MAX-phase Ti2AlN: calculated and measured properties

Debye temperature. Calculations give 762 K with r2SCAN meta-GGA, 695 K with vdW-DF2, 718 K with RPBE, 779 K with HSE06 hybrid DFT, 772 K with LAK, 762 K with SCAN, 734 K with rev-vdW-DF2, 728 K with DFT (PBE), 721 K with revPBE, 755 K with DFT-LDA, 746 K with DFT (PBEsol), 736 K with vdW-DF3-opt2, 743 K with vdW-DF-cx and 777 K with PBE0. Experiment gives 692 K (211 MAX phase, calorimetric), 730 K (polycrystal, from elastic constants, ultrasonic pulse echo), 740 K (211 MAX phase, from elastic constants) and 600 K (211 MAX phase, diffraction).

Poisson's ratio. Calculations give 0.197 with DFT (PBE), 0.191 with r²SCAN+D4, 0.203 with DFT-LDA, 0.203 with B3LYP, 0.201 with optB88-vdW, 0.19 with revPBE+D3, 0.198 with vdW-DF2, 0.191 with r²SCAN+D3, 0.193 with HSE06 hybrid DFT, 0.196 with PBE0, 0.199 with DFT (PBEsol), 0.192 with r2SCAN meta-GGA, 0.196 with revTPSS and 0.199 with vdW-DF3-opt2. Measurements give 0.18 (MAX phase, hexagonal) and 0.238 (ultrasonic pulse echo).

Lattice constant c. Calculations give 13.68 Å with BLYP, 13.74 Å with RPBE, 13.41 Å with revPBE+D3, 13.57 Å with SCAN, 13.57 Å with vdW-DF-cx, 13.64 Å with DFT (PBE), 13.58 Å with r²SCAN+D4, 13.55 Å with AM05, 13.6 Å with r²SCAN+rVV10, 13.55 Å with PBE0, 13.57 Å with HSE06 hybrid DFT, 13.55 Å with r²SCAN+D3, 13.41 Å with DFT-LDA and 13.62 Å with r2SCAN meta-GGA. Experiment gives 13.65 Å, 13.59 Å (MAX phase, powder, X-ray diffraction), 13.614 Å (H phase, 298 K) and 13.61 Å.

Shear modulus. Calculations give 130 GPa with r2SCAN meta-GGA, 124 GPa with vdW-DF-cx, 107.9 GPa with PET-OMat-S (machine-learned potential), 119 GPa with BEEF-vdW, 136 GPa with HSE06 hybrid DFT, 129 GPa with PBE+D3, 132 GPa with r²SCAN+rVV10, 129 GPa with DFT-LDA, 136 GPa with revPBE+D3, 130 GPa with MS2, 145 GPa with r²SCAN0, 141 GPa with HSEsol, 118 GPa with DFT (PBE) and 136 GPa with PBE0. In the lab it is 120 GPa (speed of sound), 112 GPa (ultrasonic pulse echo) and 124 GPa (MAX phase, hexagonal).

Bulk modulus. Calculations give 168 GPa with LAK, 168 GPa with r2SCAN meta-GGA, 140 GPa with vdW-DF2, 156 GPa with optB88-vdW, 174 GPa with r²SCAN+D3, 148 GPa with RPBE, 138 GPa with PET-MAD, Reuss's bound at 300 K, on a structure that the potential relaxed and DFT didn't, 165.9 GPa with DFT (PBEsol), 178 GPa with PBE0, 176 GPa with HSE06 hybrid DFT, 174 GPa with DFT-LDA, 157 GPa with BEEF-vdW, 161 GPa with optB86b-vdW and 164 GPa with vdW-DF-cx. Measurements give 169 GPa (MAX phase) and 176.3 GPa (ultrasonic pulse echo).

Band gap. Calculations give 0.00 eV with r2SCAN meta-GGA, 0.00 eV with rMS-RPBEl, 0.00 eV with BLYP, 0.00 eV with rSCAN, 0.00 eV with DFT (PBE), 0.00 eV with r²SCAN+D3(BJ), 0.00 eV with PBEsol+SOC, 0.00 eV with MS-PBEl, 0.00 eV with vdW-DF-cx, 0.00 eV with TPSS, 0.00 eV with revPBE, 0.00 eV with HSE06 hybrid DFT, 0.00 eV with DFT-LDA and 0.00 eV with DFT (PBEsol). Experiment gives 0 eV (MAX phase, a metal, no gap).